Calculations on rock-salt potassium bromide (Fm-3m) with PET-OMAD-S (machine-learned potential) yield a Voigt–Reuss–Hill shear modulus of 7.85 GPa, a Young's modulus (Voigt–Reuss–Hill average) of 20.02 GPa, an elastic modulus C11 of 34.97 GPa, an elastic modulus C12 of 4.85 GPa, an elastic modulus C44 of 4.91 GPa and a highest Gamma-point phonon wavenumber of the calculated cell of 117.0 cm^-1. As measured, KBr (Fm-3m) has a shear modulus of 7.9 GPa (298 K, Hill average of single-crystal elastic constants, ultrasonic), a Young's modulus of 27 GPa, a C11 of 33.3 GPa (single crystal, 298 K), a C12 of 5.8 GPa (cubic, single crystal, 298 K) and a C44 of 5.07 GPa (cubic, single crystal, 298 K).
Calculations on TiSiC2 (R3m) with PET-MAD-S 1.6+D3(BJ) (machine-learned potential) yield a Voigt–Reuss–Hill shear modulus of 100.9 GPa, a Young's modulus (Voigt–Reuss–Hill average) of 256.8 GPa, an elastic modulus C11 of 373.2 GPa, an elastic modulus C12 of 99.76 GPa, an elastic modulus C13 of 92.63 GPa and an elastic modulus C33 of 375.7 GPa.
Calculations on hafnium zirconium niobium nitride (Hf2ZrNbN4) (I-4m2) with SevenNet-l3i5 (machine-learned potential) yield a Voigt–Reuss–Hill shear modulus of 103.4 GPa, a Young's modulus (Voigt–Reuss–Hill average) of 275.4 GPa, an elastic modulus C11 of 483.1 GPa, an elastic modulus C12 of 174.4 GPa, an elastic modulus C13 of 158.6 GPa and an elastic modulus C33 of 499.6 GPa.
Calculations on zinc-blende gallium(III) antimonide (F-43m) with PET-OMAD-S (machine-learned potential) yield a Voigt–Reuss–Hill shear modulus of 26.04 GPa, a Young's modulus (Voigt–Reuss–Hill average) of 66.15 GPa, an elastic modulus C11 of 70.71 GPa, an elastic modulus C12 of 36.60 GPa, an elastic modulus C44 of 34.59 GPa and a Voigt-Reuss-Hill Poisson ratio ν_VRH of 0.270. Experimentally, GaSb (F-43m) has a shear modulus of 34 GPa (polycrystal, 298 K), a Young's modulus of 76 GPa (cubic, 298 K), a C11 of 88.5 GPa (single crystal, 298 K, adiabatic), a C12 of 40.33 GPa (single crystal, 293 K, ultrasonic), a C44 of 43.22 GPa (zinc blende, single crystal, 296 K, ultrasound) and a Poisson's ratio of 0.3 (sphalerite).
With PET-OMAD-S (machine-learned potential), we obtain for L10 PdCu a Voigt–Reuss–Hill shear modulus of 47.60 GPa, a Young's modulus (Voigt–Reuss–Hill average) of 130.5 GPa, a highest Gamma-point phonon wavenumber of the calculated cell of 239.1 cm^-1 and a Voigt-Reuss-Hill Poisson ratio ν_VRH of 0.370.
With PBEsol, we obtain for In4P3As (P-43m) a Voigt–Reuss–Hill shear modulus of 30.75 GPa, a Young's modulus (Voigt–Reuss–Hill average) of 79.47 GPa, an elastic modulus C11 of 90.39 GPa, an elastic modulus C12 of 50.41 GPa and an elastic modulus C44 of 41.03 GPa.
With PET-OMAD-S (machine-learned potential), we obtain for NiH (Fm-3m) a Voigt–Reuss–Hill shear modulus of 104.9 GPa, a Young's modulus (Voigt–Reuss–Hill average) of 274.7 GPa, an elastic modulus C11 of 353.0 GPa, an elastic modulus C12 of 183.9 GPa, an elastic modulus C44 of 121.2 GPa and a Voigt-Reuss-Hill Poisson ratio ν_VRH of 0.309.
Calculations on A15 trivanadium silicide with PET-OMAD-S (machine-learned potential) yield a Voigt–Reuss–Hill shear modulus of 86.07 GPa, a Young's modulus (Voigt–Reuss–Hill average) of 224.1 GPa, an elastic modulus C11 of 315.1 GPa, an elastic modulus C12 of 125.2 GPa, an elastic modulus C44 of 80.63 GPa and a Voigt-Reuss-Hill Poisson ratio ν_VRH of 0.302. In experiments on it, the Young's modulus is 213 GPa (ultrasonic), the C11 is 233.6 GPa (A15, single crystal, 77 K), the C12 is 151 GPa (A15, single crystal, 77 K), the C44 is 81 GPa (300 K) and the Poisson's ratio is 0.298.
With LDA, we obtain for B2 RhY (Pm-3m) a Voigt–Reuss–Hill shear modulus of 38.19 GPa, a Young's modulus (Voigt–Reuss–Hill average) of 104.5 GPa, an elastic modulus C11 of 175.9 GPa, an elastic modulus C12 of 109.3 GPa, an elastic modulus C44 of 41.87 GPa and a Voigt-Reuss-Hill Poisson ratio ν_VRH of 0.368.
With PET-OMAD-S (machine-learned potential), we obtain for Al2PAs (R3m) a Voigt–Reuss–Hill shear modulus of 38.70 GPa, a Young's modulus (Voigt–Reuss–Hill average) of 99.20 GPa, an elastic modulus C11 of 136.1 GPa, an elastic modulus C12 of 50.92 GPa, an elastic modulus C13 of 41.28 GPa and an elastic modulus C33 of 142.4 GPa.
With PBEsol, we obtain for xenotime-type lutetium orthophosphate (under an applied pressure of 3 GPa) a Voigt–Reuss–Hill shear modulus of 74.25 GPa, a Young's modulus (Voigt–Reuss–Hill average) of 195.0 GPa, an elastic modulus C11 of 327.9 GPa, an elastic modulus C12 of 42.30 GPa and an elastic modulus C13 of 114.5 GPa. Measurements on LuPO4 (I41/amd) at ambient pressure find a shear modulus of 73.3 GPa (Hill average of elastic constants measured by Brillouin scattering), a Young's modulus of 192.1 GPa (Hill average of elastic constants measured by Brillouin scattering), a C11 of 320 GPa (Brillouin scattering), a C12 of 36 GPa (Brillouin scattering) and a C13 of 115 GPa (Brillouin scattering).
Calculations on intermetallic Ba7Sr (Fm-3m) with PET-OMAD-S (machine-learned potential) yield a Voigt–Reuss–Hill shear modulus of 5.10 GPa, a Young's modulus (Voigt–Reuss–Hill average) of 12.42 GPa, an elastic modulus C11 of 9.69 GPa, an elastic modulus C12 of 6.14 GPa, an elastic modulus C44 of 9.98 GPa and a highest Gamma-point phonon wavenumber of the calculated cell of 83.41 cm^-1.
With PET-MAD-S 1.6 (machine-learned potential), we obtain for VTiC (R3m) a Voigt–Reuss–Hill shear modulus of 49.88 GPa, a Young's modulus (Voigt–Reuss–Hill average) of 135.9 GPa, an elastic modulus C11 of 332.2 GPa, an elastic modulus C12 of 86.41 GPa, an elastic modulus C13 of 93.86 GPa and an elastic modulus C33 of 273.6 GPa.
Calculations on K8TeSe3 (Pm-3m) with PBEsol yield a Voigt–Reuss–Hill shear modulus of 8.19 GPa, a Young's modulus (Voigt–Reuss–Hill average) of 21.09 GPa, a highest Gamma-point phonon wavenumber of the calculated cell of 154.0 cm^-1, a ΔH_mix relative to K2Te (Fm-3m) and K2Se (Fm-3m) of 6.234 meV/atom, a Voigt-Reuss-Hill Poisson ratio ν_VRH of 0.287 and a longitudinal sound speed in the polycrystalline material of 3.362 km s⁻¹.
Calculations on Na4HCl3 (Pm-3m) with PBE yield a Voigt–Reuss–Hill shear modulus of 14.46 GPa, a Young's modulus (Voigt–Reuss–Hill average) of 35.89 GPa, a highest Gamma-point phonon wavenumber of the calculated cell of 426.7 cm^-1, a Voigt-Reuss-Hill Poisson ratio ν_VRH of 0.241, a longitudinal sound speed in the polycrystalline material of 4.733 km s⁻¹ and an aggregate shear-wave velocity VS of 2.765 km s⁻¹.
With PET-OMAD-S (machine-learned potential), we obtain for Heusler ScCu2In (Fm-3m) a Voigt–Reuss–Hill shear modulus of 46.33 GPa, a Young's modulus (Voigt–Reuss–Hill average) of 120.6 GPa, an elastic modulus C11 of 132.5 GPa, an elastic modulus C12 of 85.58 GPa, an elastic modulus C44 of 72.89 GPa and a Voigt-Reuss-Hill Poisson ratio ν_VRH of 0.301.